First-principles data

WMoRu6 in P-6m2, -1.5% biaxial strain in the (11-20) plane
functional: MACE-MPA-0 (machine-learned potential)
elastic strain energy: 13.53 meV/atom
⟨σ$_∥$⟩ (tension positive): -10.14 GPa

bismuth telluride (Bi$_2$Te$_3$), freestanding sheet, -1% in-plane biaxial strain
functional: SCAN
E$_{vac}$ − E$_{CBM}$: 4.32 eV

hafnium zirconium silicide HfZrSi$_4$ in F222
functional: LDA
remark: doubtful: it includes the strain energy of another functional's geometry
E$_{form}$: -0.63 eV atom⁻¹

2H delafossite copper gallium oxide
functional: LDA
remark: without LO-TO splitting
highest phonon wavenumber at q = 0 (without LO–TO splitting): 780 cm^-1
experiment: CuGaO2 (rhombohedral delafossite, R-3m): highest zone-centre phonon 729 cm⁻¹ (Raman spectroscopy)